First-principles data

* CdAl<sub>2</sub>SiSb<sub>4</sub>(102) slab (space group #121): r2SCAN+rVV10 ionisation energy 5.01 eV
* ordered Mg<sub>0.75</sub>Zn<sub>0.25</sub>O(100) slab (space group #139): r2SCAN ionisation energy 4.82 eV
* Mg2GeO4 (space group Fd-3m), (100) surface: r2SCAN ionisation energy 7.69 eV
* Sr<sub>4</sub>Cd<sub>2</sub>As<sub>2</sub>Se<sub>3</sub>(01-17) slab (space group #164): r2SCAN+rVV10 ionisation energy 3.81 eV
* gamma-dicalcium silicate(100) slab (space group #62): r2SCAN ionisation energy 4.55 eV
* Cu3AlSiSe5 (space group Cc), (010) surface: r2SCAN ionisation energy 4.85 eV
* Ac<sub>2</sub>GaAlO<sub>6</sub>(310) slab (space group #123): r2SCAN ionisation energy 5.26 eV
* ordered Ge<sub>0.25</sub>Si<sub>0.75</sub>O<sub>2</sub>(010) slab (space group #9): r2SCAN ionisation energy 7.10 eV
* Ge<sub>2</sub>SiO<sub>6</sub>(110) slab (space group #136): r2SCAN ionisation energy 8.24 eV
* ordered In<sub>0.5</sub>Al<sub>0.5</sub>Sb(110) slab (space group #122): r2SCAN ionisation energy 4.93 eV
* K4Li3Tl2Ga3F18 (space group P-3m1), (11-20) surface: r2SCAN ionisation energy 7.17 eV
* Mn4Po3Se (space group I-42m), (102) surface, no spin: r2SCAN ionisation energy 5.43 eV
* Pt<sub>2</sub>BP<sub>7</sub>F<sub>24</sub>(11-20) slab (space group #160): r2SCAN+rVV10 ionisation energy 6.99 eV
* MgCd<sub>2</sub>BeS<sub>4</sub>(110) slab (space group #31): r2SCAN ionisation energy 6.70 eV
* MgSn(BO<sub>3</sub>)<sub>2</sub>(10-14) slab (space group #148): r2SCAN ionisation energy 7.14 eV
* titanium dioxide-B(001) slab: r2SCAN ionisation energy 7.21 eV [lab value: TiO2 (P42/mnm): ionisation energy = 7.36 eV (single crystal, (001) face, photoelectron spectroscopy)]
* SrLa<sub>2</sub>TaS<sub>6</sub>Cl(10-1) slab (space group #4): r2SCAN ionisation energy 5.22 eV
* BaSrC3 (space group P-1), (02-1) surface: r2SCAN+rVV10 ionisation energy 2.55 eV
* CsTbS<sub>2</sub>(0001) slab (space group #194): r2SCAN+rVV10 (remark: 4f levels left out) ionisation energy 1.97 eV
* Ca2BeN2 (space group Ibam), (010) surface: r2SCAN ionisation energy 2.37 eV